First-principles data

ZrS2 in P63mc, on the lattice of VS2 | r2SCAN+rVV10 (remark: without LO-TO splitting) | ω<sub>max</sub>(Γ): 420 cm-1 [experiment: unstrained ZrS2 (1T trigonal (phase I), P-3m1): highest zone-centre phonon 332.7 cm⁻¹ (powder, Raman scattering)]